Computed values

According to r2SCAN meta-GGA, IrCu3Al8 in C222 (-1.5% biaxial strain in the (010) plane) has a lattice constant a of 4.787 Å, a lattice constant b of 8.561 Å, a lattice constant c of 8.478 Å, a density of 5.723 g/cm³, a mean distance to the nearest neighbour of 2.503 Å and a shortest distance from Ir to its first shell of neighbours of 2.394 Å.
According to DFT (PBEsol), Sr$_3$CaHF$_7$ in Amm2, no. 38 has a mean electron effective mass of 1.66 electron masses.
According to DFT-LDA, Ag$_2$CuO$_3$ in C2/c, no. 15 ([100] axis strained uniaxially by +4.5%) has a density of states within about 0.4 eV of the Fermi level of 0.507 states/eV per atom.
At the DFT (PBEsol) level, Cd3SeTe2 in I-4m2 (at 1.5 GPa) shows a change in volume of -3.044 %.
At the DFT (PBEsol) level, ordered Sc$_{0.25}$Ga$_{0.375}$Al$_{0.375}$N in Pm, no. 6 (remark: doubtful) shows a mean electron effective mass of 0.27 electron masses.
According to HSEsol, a sheet of CrPCl (+2% uniaxial strain in its plane, at right angles to a shortest lattice vector) (remark: doubtful) has an ionization potential of 7.0 eV.
According to DFT (PBE), Co$_3$PtGeSi$_3$ in R3, no. 146 has a lattice constant a of 6.462 Å, a lattice constant c of 8.094 Å, a density of 8.998 g/cm³, a mean distance to the nearest neighbour of 2.382 Å, a shortest distance from Co to its first shell of neighbours of 2.367 Å and a longest distance from Co to its first shell of neighbours of 2.868 Å.
At the DFT (PBEsol) level, B2 CoFe in Pm-3m shows a density of 8.682 g/cm³, a mean distance to the nearest neighbour of 2.425 Å, a lattice constant a of 2.800 Å and a mean distance from the Fe site to its 8 nearest neighbours of 2.425 Å. In the lab, CoFe (Pm-3m) shows a density of 8.2 g/cm³ (wairauite) and a = 2.857 Å (diffraction).